First-principles data

Task: estimate the HSE06 result for Ag5F4I (I4/m, tetragonal) ((001) plane strained biaxially by +1.5%).
Answer: calculated minimum direct energy gap 2.253 eV, total energy per atom referenced to zero strain 2.168 meV per atom and direction-averaged in-plane stress σ_ip (positive for tension) 1.395 GPa

Q: What does WC give for Cu3AgCd2Si2Te8 (C2)?
A: The calculated minimum direct energy gap is 0.265 eV.

Q: What does evGW0@PBEsol give for AsCl3 (R-3) (at 6 GPa)?
A: The calculated minimum direct energy gap is 5.112 eV.

Task: estimate the HSE06 result for Cd3PbSe2Te2 (Fmm2, orthorhombic).
Answer: calculated minimum direct energy gap 2.185 eV and hole effective mass (harmonic mean over directions) 0.744 m0

Task: estimate the HSE06 result for Ag3Zn2F7 (I4/mmm, tetragonal) (P = 8 GPa).
Answer: calculated minimum direct energy gap 3.592 eV

Q: What does r2SCANh give for Hg4Zn4S7Se (P3m1)?
A: The calculated minimum direct energy gap is 1.016 eV.

Q: What does GW (G0W0 from PBEsol) give for GaAl2PAs2 (Imm2, orthorhombic) ((100) plane strained biaxially by -3%)?
A: The calculated minimum direct energy gap is 2.148 eV.

Task: estimate the HSE06 result for LiBSe2 (I-42d, tetragonal).
Answer: calculated minimum direct energy gap 2.838 eV and median optical transition energy 7.150 eV

When unstrained PbO (P4/nmm) is measured, the smallest direct gap is 2.84 eV (300 K, optical absorption).
Task: estimate the MGGAC result for beta-PbO (uniaxially strained by +1.6% along [001], zero transverse strain).
Answer: calculated minimum direct energy gap 3.036 eV

Task: estimate the HSE06 result for Na5AuAs2 (R-3m, rhombohedral).
Answer: calculated minimum direct energy gap 1.382 eV and hole effective mass (harmonic mean over directions) 0.474 m0

Task: estimate the HSE06 result for BaMgTe2 (P4/mmm, tetragonal).
Answer: calculated minimum direct energy gap 0.664 eV and hole effective mass (harmonic mean over directions) 0.248 m0

Task: estimate the r²SCAN result for Ba2CdP2 (Cmc21, orthorhombic).
Answer: calculated minimum direct energy gap 1.044 eV

Q: What does PBEsol give for Y4HfZr3O14 (R-3m, rhombohedral) (+3% (0001) biaxial strain, out-of-plane dimension fixed)?
A: The calculated minimum direct energy gap is 2.975 eV.

Q: What does HSE06+D3 give for ZrS2 (P63mc, hexagonal) ((0001) plane strained biaxially by +1%)?
A: The calculated minimum direct energy gap is 2.527 eV, the hole effective mass (harmonic mean over directions) is 0.858 m0, the total energy per atom referenced to zero strain is 2.138 meV per atom and the direction-averaged in-plane stress σ_ip (positive for tension) is 1.531 GPa.

Task: estimate the SCAN0 result for Hf2TiSiO8 (P2/m) (at 3 GPa).
Answer: calculated minimum direct energy gap 4.949 eV

Task: estimate the HSE06+D3 result for C2I4O2Pt2 (C2/c, monoclinic) (P = 2 GPa).
Answer: calculated minimum direct energy gap 2.559 eV

Q: What does PBEsol give for Pb2Hg2ZnSe5 (I-4m2)?
A: The calculated minimum direct energy gap is 0.612 eV.

Measurements on MgF2 (P42/mnm) find an optical gap of 11.8 eV (single crystal).
Q: What does LDA give for rutile MgF2 (P42/mnm)?
A: The calculated minimum direct energy gap is 6.859 eV.

Task: estimate the r2SCAN-L result for Li3BiO4 (I-42m, tetragonal).
Answer: calculated minimum direct energy gap 1.488 eV

Q: What does HSE06 give for In3Al4As6Sb (Imm2, orthorhombic) (cell parameters taken from Ga3Al4As6Sb)?
A: The calculated minimum direct energy gap is 1.416 eV.

Task: estimate the DD-RSH-CAM result for Li5NBr2 (Immm, orthorhombic) (+3% (001) biaxial strain, out-of-plane dimension fixed).
Answer: calculated minimum direct energy gap 4.340 eV

Q: What does LDA give for SnGeSSe (Pm) (+2.25% shear strain between [100] and [001])?
A: The calculated minimum direct energy gap is 0.591 eV.

Task: estimate the r²SCAN result for SrMg3PbN4 (Cm, monoclinic) (+3% strain applied along the [001] axis).
Answer: calculated minimum direct energy gap 0.749 eV

Q: What does evGW@r2SCAN give for 2H-SrNiO3?
A: The calculated minimum direct energy gap is 4.190 eV and the median optical transition energy is 6.424 eV.

Q: What does r2SCAN+D3(BJ)-ATM give for C2Cl4N3P (Cmcm, orthorhombic) (P = 8 GPa)?
A: The calculated minimum direct energy gap is 3.536 eV.

In experiments on Ta2O5 (Amm2), the band gap is 4.0 eV (powder, diffuse reflectance).
Q: What does HSE06 give for Ta2O5 (Pmma, orthorhombic)?
A: The calculated minimum direct energy gap is 4.031 eV.

Q: What does PBEsol give for Ag3P11 (Cm)?
A: The calculated minimum direct energy gap is 1.096 eV.

Measurements on Ba2MgMoO6 (Fm-3m) find a band gap of 2.7 eV (powder, diffuse reflectance).
Task: estimate the AM05 result for double perovskite Ba2MgMoO6.
Answer: calculated minimum direct energy gap 2.301 eV

Q: What does HSE06+D3(BJ) give for C48H26N20 (P-1, triclinic) (P = 3 GPa) (remark: doubtful: the gap is so narrow that the bands may be crossed or inverted)?
A: The calculated minimum direct energy gap is 0.236 eV.

Task: estimate the HSE06 result for Mg2Hg2STe3 (P3m1, trigonal).
Answer: calculated minimum direct energy gap 0.385 eV and hole effective mass (harmonic mean over directions) 0.179 m0

In the lab, LiTaO3 (R3c) shows a smallest direct gap of 4.9 eV (298 K).
Task: estimate the HSE12s result for paraelectric LiTaO3.
Answer: calculated minimum direct energy gap 5.074 eV

When CuInS2 (I-42d) at ambient pressure is measured, the band gap is 1.5 eV (optical absorption and thermoreflectance).
Q: What does EV93 give for chalcopyrite CuInS2 (I-42d) (at 4.5 GPa)?
A: The calculated minimum direct energy gap is 0.739 eV.